DFT results

| Compound | Symmetry | Case | Functional | Remark | Result | measured |
|---|---|---|---|---|---|---|
| Fe4PdNi5 | Pmmm | - | GGA-PBEsol | - | cell parameter a 2.525 Å; cell length b 3.493 Å; c-axis length 12.71 Å; volumetric mass density 9.228 g/cm3; mean nearest-neighbor separation 2.466 Å; separation of the closest pair of atoms 2.446 Å | - |
| PdHgRh2O6 | Cmmm | - | r²SCAN | - | cell parameter a 7.164 Å; cell length b 10.51 Å; c-axis length 3.061 Å | - |
| Ca2RhN2 | I4/mmm | (001) surface, 6.1 Å film | LDA | doubtful: it includes the strain energy of another functional's geometry | specific surface energy 1.0 J m-2 | - |
| IrPS3Se | C2/m | - | r2SCAN+D3(BJ) | - | cell volume per atom 21 A^3/atom | - |
| zinc oxide | I4cm | - | HSE06 | - | calculated largest energy gap near the Fermi level 2.640 eV; calculated energy gap between occupied and unoccupied states 2.640 eV | ZnO (phase not stated): band gap = 3.4 eV (Zn-excess phosphor) |
| RbKN4 | C2/m | (010) surface, 4.4 Å film | r²SCAN | - | mean density of states in a window of roughly ±0.2 eV centred on EF 0.800 states/eV per atom | - |
| silver tetraiodomercurate | I-42m | - | HSE06 | - | cell volume per atom 40 A^3/atom | Ag2HgI4 (I-4): volume = 36.01 Å³/atom (diffraction) |
| Ba2LiCuAs2 | Amm2 | - | HSE06 | - | enthalpy of formation -0.9 eV per atom | - |
| Yb2O2Se | P-3m1 | - | M11 | 4f levels left out | calculated band-gap energy 7.4 eV | - |
| ZnPS3 | - | sheet | r2SCAN+D3(BJ)-ATM | - | ionisation energy 6.7 eV | - |
| MgRuO4 | I4_1/a | - | AM05 | - | mean density of states in a window of roughly ±0.4 eV centred on EF 0.580 states/eV per atom; spin polarization near the Fermi level 9.47 %; largest local magnetic moment (spin contribution) 0.530 μ_B | - |
| Ta2Te2Se | C2/m | - | SOGGA | doubtful: it includes the strain energy of another functional's geometry | enthalpy of formation -0.5 eV per atom | - |
| Ba4NiO6 | R-3c | neutral O vacancy, 44-atom cell | AK13 | - | net spin magnetization integrated over the cell 1.999 μ_B; largest local magnetic moment (spin contribution) 0.766 μ_B | - |
| lutetium orthovanadate | C2/c | Te on the vanadium site, substituted fraction x = 1/4 | r²SCAN | - | net spin magnetization integrated over the cell 1 μ_B; largest local magnetic moment (spin contribution) 0.209 μ_B | - |
| Cu5Sn | F-43m | Cd on the Sn site, substituted fraction x = 1/4 | PET-OMAD-S (machine-learned potential) | - | substitution energy E_sub 0.2 eV | - |
| InGa6P7 | P1 | neutral Ga vacancy (site 2 of 3), 28-atom cell | LDA | doubtful | net spin magnetization integrated over the cell 0.435 μ_B; largest local magnetic moment (spin contribution) 0.325 μ_B | - |
| zirconium disulfide(100) surface | P2_1/m | 14.4 Å thick film | r²SCAN | - | CBM depth below vacuum 4.8 eV | - |
| MgTi3C | Pm-3m | neutral C vacancy, relative to the pure elements, supercell of 40 atoms | GGA-PBEsol | - | energy of formation 2.8 eV | - |
| W3Mo2S7Se3 | Cm | 2D sheet, 2-layer stack | r²SCAN | - | harmonic mean of the directional hole effective masses 1.130 mₑ | - |
| V4AuCuC2 | P-6m2 | - | PET-OMAD-S (machine-learned potential) | - | enthalpy of formation -0.4 eV per atom | - |
| YScCu2O2Te2 | P4mm | - | r²SCAN | - | cell volume per atom 18 A^3/atom | - |
| AuCoS2(10-10) surface | R-3m | 3.8 Å thick film | r²SCAN | - | workfunction 5.6 eV | - |
| Pt2S2SeTe | P2/m | - | r2SCAN+rVV10 | - | cell parameter a 6.388 Å; cell length b 3.694 Å; c-axis length 10.90 Å | - |
| RhNi3 | Pm-3m | (111) surface, 8.2 Å film | r2SCAN+rVV10 | - | net spin moment 0.9 Bohr magnetons per atom | - |
| ThFe2Si2 | I4/mmm | (100) surface, 8.0 Å film | r²SCAN | doubtful: a missing or small moment may come from starting with too little spin, or none | workfunction 4.3 eV | - |
| Sc4FeZn3 | P4/mmm | (110) surface, 11.3 Å film | HSE06 | - | calculated band-gap energy 0.0 eV | - |
| ilmenite-type zinc metagermanate | R-3 | Nb on the Zn site, substituted fraction x = 1/8 | vdW-DF2 | doubtful: it includes the strain energy of another functional's geometry | substitution energy E_sub 0.3 eV | - |
| Sc3Cu | Pnma | Zn on the Cu site, substituted fraction x = 1/8 | r2SCAN+rVV10 | - | substitution energy E_sub -0.1 eV | - |
| Cd3ZnS3Te | R3m | (11-20) surface, 12.4 Å film | HSE06 | - | CBM depth below vacuum 4.4 eV | - |
| Sc4SiSe3(100) surface | I4/mmm | 13.5 Å thick film | HSE06 | doubtful: it includes the strain energy of another functional's geometry | specific surface energy 0.6 J m-2 | - |
| YSc2Pt9 | P4/mmm | Ta substituting for Sc, 1 in 4 | r²SCAN | - | substitution energy E_sub 0.9 eV | - |
| Au6In | P4/mmm | Mg on the In site, substituted fraction x = 1/4 | r²SCAN | doubtful: the k-mesh, or the interpolation on it, may be too coarse | mean density of states in a window of roughly ±0.4 eV centred on EF 0.294 states/eV per atom | - |